Calculated properties

C12H14Ru (P212121) (at 3 GPa) was studied in r2SCAN+D3(BJ), where its minimum optical phonon frequency ω_min at the Γ point (imaginary modes negative) equals 47.93 cm⁻¹.
FeSc4 (#87) (ε_[001] = +1.5%, uniaxial) was studied in GGA-PBEsol, where its electronic DOS in a window of about ±0.2 eV centered on the Fermi energy equals 1.055 states/eV per atom, its total energy per atom referenced to zero strain equals 1.820 meV atom⁻¹ and its σ (uniaxial, tension positive) equals 1.761 GPa.
NiSe2 (#61) was studied in LDA (remark: doubtful: it includes the strain energy of another functional's geometry), where its energy relative to the pyrite phase equals 2.4 meV atom⁻¹.
Within SevenNet-0 (machine-learned potential), Fe3Si (#225) (ε_[111] = -3%, uniaxial) is found to have a total energy per atom referenced to zero strain of 9.256 meV atom⁻¹ and a σ (uniaxial, tension positive) of -9.472 GPa.
Ag2AuSn (P4/mmm) was studied in SCAN, where its electronic DOS in a window of about ±0.2 eV centered on the Fermi energy equals 0.298 states/eV per atom and its average Fermi velocity equals 11.85 10⁵ m/s.
Within r²SCAN, Pb2SnTiO6 (Fm-3m) (+0.75% biaxial strain in the (001) plane) is found to have a calculated density of 8.633 g cm⁻³, a mean NN distance of 2.147 angstrom, a smallest first-neighbour distance of oxygen of 1.947 angstrom, a distance from oxygen to the furthest atom in its first coordination sphere of 2.064 angstrom and an out-of-plane strain ε⊥ for the (001) orientation of -0.570 %.
Within r²SCAN, In3P2As (I-4m2) is found to have a volume per atom of 26.6 Å3/atom.
Within r²SCAN, MnPt7Si2 (#139) (ε_[001] = -1%, uniaxial) is found to have a net spin moment of 0.45 μB/atom.
PtS4Te4Zr3 (#10) was studied in r2SCAN+rVV10, where its calculated density equals 5.722 g cm⁻³, its mean NN distance equals 2.644 angstrom, its unit cell dimension a equals 6.648 angstrom, its b-axis lattice constant equals 3.773 angstrom, its lattice constant c equals 12.82 angstrom and its cell angle beta (conventional cell) equals 92.24 degrees.
O8P2Zn3 (#2) (ε_[010] = -0.75%, uniaxial) was studied in GGA-PBEsol, where its volume per atom equals 11.2 Å3/atom. As measured, unstrained O8P2Zn3 (C2/c) has a volume of 12.80 Å³/atom (diffraction).
Ca2H2O3 (#164) (ε_[11-20] = -0.8%, uniaxial) was studied in rev-vdW-DF2, where its E_onset (α = 10 μm⁻¹) equals 5.004 eV, its optical reflectivity at a wavelength of 589 nm equals 8.292 %, its n at 589 nm equals 1.809, its extinction coefficient at 589 nm equals 0.000, its n at 193 nm equals 1.891 and its extinction coefficient at 193 nm equals 0.431.
Within HSE06, GaLaO4Sr (#107) (remark: doubtful) is found to have a harmonic mean of the directional hole effective masses of 2.294 m_0.
Re4TaTi (#216) was studied in SOGGA, where its volume per atom equals 15.9 Å3/atom.
C8H10N14O4 (P-1) (+1% biaxial strain in the (001) plane) was studied in rVV10, where its harmonic mean of the directional hole effective masses equals 2.206 m_0, its total energy per atom referenced to zero strain equals 0.197 meV atom⁻¹ and its mean in-plane normal stress in the tension-positive convention equals 0.295 GPa.
Within GGA-PBEsol, H5Rb4Tl (#166) is found to have a volume per atom of 24.1 Å3/atom.
Co6Ge4Pt (#156) was studied in GGA-PBEsol, where its electronic DOS in a window of about ±0.4 eV centered on the Fermi energy equals 1.068 states/eV per atom, its near-EF spin polarization equals -35.54 %, its Hill shear modulus equals 44.37 GPa, its Young's modulus (Voigt–Reuss–Hill average) equals 123.3 GPa, its elastic modulus C11 equals 283.1 GPa and its elastic modulus C12 equals 183.4 GPa.
AlHgNO (#51) was studied in MACE-MPA-0 (machine-learned potential), where its volume per atom equals 16.1 Å3/atom.
BaPb2Se4Sr (#10) was studied in r²SCAN, where its volume per atom equals 31.7 Å3/atom.
InPdSn4 (#123) was studied in GGA-PBEsol (remark: without LO-TO splitting), where its highest phonon wavenumber at q = 0 (without LO–TO splitting) equals 146 cm⁻¹.
C6H8Br2N2Ni (#13) was studied in r2SCAN+rVV10, where its effective mass of electrons equals 2.03 m_0.
ordered ZnSe0.125Te0.875 (#25) was studied in r²SCAN, where its calculated density equals 5.580 g cm⁻³, its mean NN distance equals 2.599 angstrom, its unit cell dimension a equals 4.289 angstrom, its b-axis lattice constant equals 8.578 angstrom, its lattice constant c equals 12.09 angstrom and its average Zn-site bond length (4 nearest neighbors) equals 2.625 angstrom.
Within GGA-PBEsol, GaHg2NaS4 (#1) is found to have a harmonic mean of the directional hole effective masses of 0.365 m_0 and a ΔE relative to the I-42m configuration of 26.16 meV atom⁻¹.
Within HSE06, BMg2Pt4 (#65) (external pressure of 9 GPa) is found to have a calculated energy gap of 0.00 eV.
Within WC, NiSi2Ti (#47) (same cell size and shape as TiPtSi2) is found to have an electronic DOS in a window of about ±0.2 eV centered on the Fermi energy of 0.546 states/eV per atom, an average Fermi velocity of 4.004 10⁵ m/s and a maximum site-projected spin moment of 0.000 Bohr magnetons.
Y7Ni2TeSe (Imm2) (-1% uniaxial strain along [001]) was studied in HSE06, where its volume per atom equals 25.5 Å3/atom.
Within GGA-PBEsol, OZr3 (#167) (ε_biax = +3% in the (11-20) plane) is found to have a volume per atom of 17.9 Å3/atom. When unstrained OZr3 (R-3c) is measured, the volume is 17.83 Å³/atom (diffraction).
Within optB88-vdW, Fe2MnTa3 (#123) (remark: doubtful) is found to have an electronic DOS in a window of about ±0.2 eV centered on the Fermi energy of 0.635 states/eV per atom and a maximum site-projected spin moment of 1.065 Bohr magnetons.
Within WC, CdHfKS4Tl (#23) is found to have a calculated energy gap of 2.63 eV.
Within evGW0@r2SCAN, Na2Se5 (#12) is found to have an E_onset (α = 10 μm⁻¹) of 2.144 eV, an optical reflectivity at a wavelength of 589 nm of 35.28 %, a n at 589 nm of 3.878, an extinction coefficient at 589 nm of 0.417, a n at 193 nm of 1.471 and an extinction coefficient at 193 nm of 1.482.
Within HISS, Al5SiS4 (I4/m) (remark: doubtful: this method may have relaxed the cell to another structure than the given one) is found to have an electronic DOS in a window of about ±0.2 eV centered on the Fermi energy of 0.175 states/eV per atom.
Within GGA-PBEsol, wurtzite ZnS (P63mc) (+3% biaxial strain in the (11-20) plane, other dimensions held) is found to have a harmonic mean of the directional hole effective masses of 0.420 m_0, a total energy per atom referenced to zero strain of 17.34 meV atom⁻¹ and a mean in-plane normal stress in the tension-positive convention of 4.919 GPa. In the lab, unstrained ZnS (P63mc) shows a hole mass of 1.4 m_e (along c, top).
Within r²SCAN, Pd12NiSn3 (P4/mmm) (remark: doubtful: the average over energy may be far from the value at the Fermi level itself, and can even change the other way) is found to have an electronic DOS in a window of about ±0.4 eV centered on the Fermi energy of 0.797 states/eV per atom.